Computed values

Q: What does HSE12s give for La2YIn3Se6 [C2/m]?
A: The calculated band gap is 1.34 eV.

Q: What does HSE06 hybrid DFT give for Al₄NP₂As [Pm, No. 6]?
A: The calculated band gap is 0.42 eV.

Task: estimate the r2SCAN meta-GGA result for Mn₄AlC₂As [P6̄m2, No. 187] (ferromagnetic).
Answer: calculated band gap 0.00 eV

Q: What does DFT (PBEsol) give for SrAsF [Cmcm, No. 63]?
A: The calculated band gap is 0.00 eV.

Task: estimate the HSE06 hybrid DFT result for HfCuSi₂ [P4/nmm, No. 129].
Answer: calculated band gap 0.00 eV

Q: What does HSE06+D3(BJ) give for PtSSe [R3̄m, No. 166] (R3̄m ordered phase, 25% dissimilar pairs)?
A: The calculated band gap is 0.68 eV.

Task: estimate the HSE06 hybrid DFT result for CsPbBr3 [P4/mbm] (+2.4% biaxial strain in the (001) plane, other dimensions held).
Answer: calculated band gap 2.66 eV

Q: What does r2SCAN meta-GGA give for TaNb₄Ru₅ [P2/m, No. 10] (+2.4% strain along the [001] axis, no transverse cell relaxation)?
A: The calculated band gap is 0.00 eV.

Task: estimate the HSE12s result for VCo3B2 [P6/mmm] (remark: doubtful: it relaxed to a cell whose proportions differ from the given one's by over 8%).
Answer: calculated band gap 0.00 eV

Task: estimate the HSE06 hybrid DFT result for Sc₃SbO₃ [C2/m, No. 12].
Answer: calculated band gap 0.00 eV

Task: estimate the HLE17 result for VS₂ [P4₂/mnm, No. 136].
Answer: calculated band gap 0.00 eV

Q: What does DFT (PBEsol) give for ScAgSe₂ [P4̄2₁m, No. 113]?
A: The calculated band gap is 0.59 eV.

Task: estimate the HSE06+D3 result for WMo₂S₂Se₄ [Cm, No. 8].
Answer: calculated band gap 1.56 eV

Q: What does r2SCAN meta-GGA give for CrTa₂CN₂ [I4/mmm, No. 139]?
A: The calculated band gap is 0.00 eV.

Q: What does HSE06 hybrid DFT give for TlAlPAs [Cm, No. 8]?
A: The calculated band gap is 0.90 eV.

Task: estimate the HSE06 hybrid DFT result for Sc₂AlGaN₄ [Pm, No. 6] (pressurized to 10 GPa).
Answer: calculated band gap 2.86 eV

Task: estimate the HSE06 hybrid DFT result for Ti₄CoNi₃ [P1̄, No. 2] (P1̄ ordered phase, 50% dissimilar pairs).
Answer: calculated band gap 0.00 eV

Task: estimate the M06-SX result for CdBe4S3Te2 [Imm2] (+1.12% shear strain between [001] and [100]).
Answer: calculated band gap 1.66 eV

Q: What does HSE06 hybrid DFT give for RbKZnTe [F4̄3m, No. 216]?
A: The calculated band gap is 2.28 eV.

Measurements on Ti3C2Si (P63/mmc) at ambient pressure find a band gap of 0 eV (a metal, no gap).
Task: estimate the HSE06 hybrid DFT result for Ti₃C₂Si [P6₃/mmc, No. 194] (pressurized to 6 GPa).
Answer: calculated band gap 0.00 eV

Q: What does HSE06 hybrid DFT give for Ba₂LuBiAu₂Te₆ [C2/m, No. 12]?
A: The calculated band gap is 1.29 eV.

Task: estimate the HSE06 hybrid DFT result for Na₂MnS₂ [Ibam, No. 72] (lattice fixed to that of Na₂CoS₂) (remark: doubtful: it relaxed to a cell whose proportions differ from the given one's by over 8%).
Answer: calculated band gap 2.70 eV

Q: What does HSE06 hybrid DFT give for TeSe₃O [P1, No. 1]?
A: The calculated band gap is 1.74 eV.

Task: estimate the HSE06 hybrid DFT result for ZnGa₄As₄S [R3m, No. 160].
Answer: calculated band gap 1.49 eV